HSE06 run on SrHfPd2(1 1 0) surface (P4/mmm), film thickness 9.6 Å finished: calculated band gap = 0.00 eV
PBEsol+DMFT run on CoPtCu (I4mm) finished: largest lasting moment of a d shell in the paramagnet = 1.522 μB, largest instantaneous moment of a d shell = 1.835 μB, mass enhancement of the quasiparticles = 5.418
PBEsol run on Ta3Mo4 (R-3m) finished: density of states within about 0.2 eV of the Fermi level = 0.472 states/eV per atom
HSE12s run on Zr5Ru4Ni (P4/mmm), (110) surface, 9.1 Å film (remark: doubtful: it includes the strain energy of another functional's geometry) finished: surface energy = 2.19 J/m2
TM run on La2IrAu3Al4 (P-4m2), neutral Ir on the La site, 30-atom cell, μi = μi(pure element) (remark: doubtful: it includes the strain energy of another functional's geometry) finished: defect formation energy = 4.59 eV
r2SCAN run on Cr2Ti3CN4 (R3m) finished: lattice constant a = 2.999 Å, lattice constant c = 36.08 Å
HSE06 run on Hf2SSe3 (P3m1), neutral Se vacancy (site 2 of 3), calculated in a cell of 24 atoms (remark: doubtful: the moment doesn't fit the electron count, so bands are partly filled on this k-mesh) finished: calculated widest gap near the Fermi level = 0.481 eV, calculated gap between filled and empty levels = 0.000 eV, net spin moment of the cell = 1.5 μB, largest spin moment on one atom = 0.205 μB; vs observed: undoped Hf2SSe3 (alloy, P-3m1): band gap = 1.35 eV (300 K, optical absorption edge)
HSE06 run on double perovskite Ca2AlTaO6 finished: calculated widest gap near the Fermi level = 5.911 eV, calculated gap between filled and empty levels = 5.911 eV
PBEsol run on La4CoNi3O10 (P-1) finished: volume = 12.2 Å³/atom
PET-OMAD-S (machine-learned potential) run on WAl(1 0 1) surface (P4/nmm), film thickness 11.3 Å finished: surface energy = 2.84 J/m2
r2SCAN run on Pt(0001) surface (P63/mmc), film thickness 11.5 Å finished: density of states within about 0.4 eV of the Fermi level = 1.587 states/eV per atom
r2SCAN run on GaSb(0 0 1) surface (P42/mnm), film thickness 8.7 Å finished: calculated smallest direct gap = 0.932 eV; vs observed: bulk GaSb (zinc blende, F-43m): band gap = 0.81 eV (0 K, temperature-dependent photoluminescence)
HSE06 run on HfIrGe (P63mc) finished: calculated band gap = 0.00 eV; vs observed: HfIrGe (Pnma): band gap = 0 eV (a metal, no gap)
PBEsol run on La4YIn5(1 1 0) surface (P4/mmm), film thickness 8.1 Å (remark: doubtful: the cell's symmetry or starting geometry may have kept it from a lower structure) finished: work function = 3.40 eV
PET-OMat-S (machine-learned potential) run on Mn3Co2Te6 (R-3) finished: volume = 21.7 Å³/atom
PBEsol run on double perovskite Sr2AlNbO6, As-on-Nb substitution, 1 of 4 replaced finished: substitution energy = 5.54 eV
LDA run on W2S2SeTe (Cm), 2D slab, 1L nanosheet (remark: doubtful: it includes the strain energy of another functional's geometry) finished: energy of formation = -0.65 eV/atom
r2SCAN run on Zr2CoPt3Si4 (P-4m2) (remark: doubtful) finished: largest spin moment on one atom = 0.528 μB
r2SCAN run on Y4N2SSe2 (C2/m) finished: onset of strong absorption (10 per μm) = 3.123 eV, reflectance at 589 nm = 21.94 %, refractive index at 589 nm = 2.762, extinction coefficient at 589 nm = 0.013, refractive index at 193 nm = 2.155, extinction coefficient at 193 nm = 1.610
PBEsol run on Ba6RhPd2Au (R3), Zn substituting for Rh, 1 in 4 finished: substitution energy = 0.27 eV
r2SCAN run on CaNi2Cu4(1 0 1) surface (I4/mmm), film thickness 3.8 Å finished: mean distance to the nearest neighbour = 2.403 Å, distance between the film's outermost nuclei = 2.240 Å, shortest distance between two atoms = 2.285 Å
TASK run on TiTaNbRu3 (P4mm), (110) surface, 8.6 Å film finished: work function = 4.35 eV
PET-OMat-S (machine-learned potential) run on Cs2OsCl5Br (I4mm), I substituting for Br, 1 in 4 finished: substitution energy = 0.57 eV
BEEF-vdW run on Sc3CoAu2 (P4/mmm), neutral Sc on the Co site, calculated in a cell of 24 atoms finished: density of states within about 0.4 eV of the Fermi level = 0.880 states/eV per atom, net spin moment of the cell = 0.003 μB, largest spin moment on one atom = 0.002 μB